Computed values

Q: What does LDA give for the (010) In4GaAs4Sb surface in Cm (4.3 Å thick)?
A: The valence band maximum below the vacuum level is 5.18 eV.

Q: What does mBEEF give for a neutral Mn vacancy (10-fold site) in BaSr2Mn2Si4O14 in C2 (46-atom cell)?
A: The net μ_spin per cell is 9.002 μB and the largest atomic spin magnetic moment is 2.811 μB.

When SrPo (Fm-3m) is measured, the volume is 39.23 Å³/atom (diffraction).
Q: What does r2SCAN+D3(BJ)-ATM give for rocksalt SrPo?
A: The volume per atom is 39.6 Å^3/atom.

Task: estimate the rVV10 result for TaNb2WTe8 in Imm2.
Answer: volume per atom 27.5 Å^3/atom

Q: What does PBEsol give for Au substituting for Pt (site 3 of 4) in Nb2Pt9Al in P4/mmm (1 in 18)?
A: The ΔE_sub is 1.34 eV.

Q: What does WC give for a neutral scandium antisite on the gold site (ScAu) in ScAu4Zn3 in P4/mmm (32-atom cell, μi = μi(pure element)) (remark: doubtful: it includes the strain energy of another functional's geometry)?
A: The formation enthalpy is 0.16 eV.

Task: estimate the r2SCAN result for the (10-11) AuAg4 surface in R-3m (9.9 Å thick).
Answer: work function φ 4.32 eV

Q: What does r2SCAN give for the (010) HfTi2VO8 surface in Immm (9.8 Å thick)?
A: The magnetic moment per atom is 0.08 μB per atom.